First-principles data

Q: What does GGA-PBEsol give for trigonal Bi$_2$Sn$_2$Cu$_3$Au [P3m1]?
A: The heat of formation is -0.02 eV per atom.

Q: What does r²SCAN give for alpha-Ge$_3$N$_4$?
A: The heat of formation is -0.16 eV per atom.
Experiment gives Ge3N4 (phase not stated) a formation enthalpy of -15.1 kcal/mol (298 K).

Task: estimate the r²SCAN+SOC result for orthorhombic Ga$_2$AuBa [Cmcm] (remark: doubtful: it includes the strain energy of another functional's geometry).
Answer: heat of formation -0.60 eV per atom

Q: What does WC give for CuZnBi [F-43m]?
A: The heat of formation is 0.10 eV per atom.

Task: estimate the GGA-PBEsol result for Sr2GaNbO6 [I4/m].
Answer: heat of formation -2.83 eV per atom

Q: What does PET-OMat-S (machine-learned potential) give for monoclinic In$_5$Ag$_4$ [C2/m]?
A: The heat of formation is 0.00 eV per atom.

Q: What does GGA-PBEsol give for tetragonal Sn$_2$Ca$_2$Se$_3$S [I4/mmm]?
A: The heat of formation is -1.26 eV per atom.

Task: estimate the GGA-PBEsol result for monoclinic Rh$_9$Sc$_2$La [C2/m].
Answer: heat of formation -0.49 eV per atom

Task: estimate the HSE result for hexagonal NiHf$_2$AsP [P6$_3$/mmc] (remark: doubtful: it includes the strain energy of another functional's geometry).
Answer: heat of formation -1.20 eV per atom

Q: What does r²SCAN+rVV10 give for SrSbO2Cl [P21/m]?
A: The heat of formation is -2.34 eV per atom.

Q: What does HSE give for monoclinic PtPdPTe$_3$ [C2/m] (remark: doubtful: it includes the strain energy of another functional's geometry)?
A: The heat of formation is -0.31 eV per atom.

Q: What does HSE give for cubic FeCo$_2$Ge [Pm$\bar{3}$m] (remark: doubtful: it includes the strain energy of another functional's geometry)?
A: The heat of formation is -0.29 eV per atom.
Measurements on FeCo2Ge (Fm-3m) find a formation enthalpy of -46 kJ/mol, or -0.12 eV per atom (give or take 0.022, at 298 K, by direct synthesis calorimetry).

Q: What does r²SCAN give for GaAlAsSb [Cm]?
A: The heat of formation is 0.04 eV per atom.

Q: What does MS0 give for Li4TaNbV2S8 [Imm2] (remark: doubtful: it includes the strain energy of another functional's geometry)?
A: The heat of formation is -1.29 eV per atom.

Q: What does HSE give for rhombohedral Lu$_2$Te$_3$ [R$\bar{3}$]?
A: The heat of formation is -1.57 eV per atom.

Task: estimate the WC result for monoclinic Sn$_2$SiGeO$_8$ [C2] (remark: doubtful: it includes the strain energy of another functional's geometry).
Answer: heat of formation -1.77 eV per atom

Q: What does LDA give for orthorhombic Al$_4$GaPSb$_4$ [Imm2] (remark: doubtful: it includes the strain energy of another functional's geometry)?
A: The heat of formation is -0.17 eV per atom.

Task: estimate the r²SCAN result for orthorhombic La$_2$OSe$_2$ [Cmc2$_1$].
Answer: heat of formation -2.84 eV per atom

Q: What does optB86b-vdW give for MnNiSn [F-43m] (remark: doubtful: it includes the strain energy of another functional's geometry)?
A: The heat of formation is -0.05 eV per atom.

Q: What does BLYP give for tetragonal W$_3$Si$_4$ [I4/mmm] (remark: doubtful: it includes the strain energy of another functional's geometry)?
A: The heat of formation is 0.06 eV per atom.

Task: estimate the rVV10 result for a two-dimensional (2D) nanosheet of monoclinic SnSe [P2$_1$/m] (1-layer-thick film).
Answer: heat of formation -0.31 eV per atom

Q: What does r²SCAN give for tetragonal Zr$_3$S [I$\bar{4}$]?
A: The heat of formation is -0.90 eV per atom.

Task: estimate the HSE result for tetragonal Zn$_5$Ag$_2$Ni [I4/mmm] (remark: doubtful: it includes the strain energy of another functional's geometry).
Answer: heat of formation -0.10 eV per atom

Q: What does HSE give for trigonal InNi$_2$PdSb [P3m1] (remark: doubtful: it includes the strain energy of another functional's geometry)?
A: The heat of formation is -0.35 eV per atom.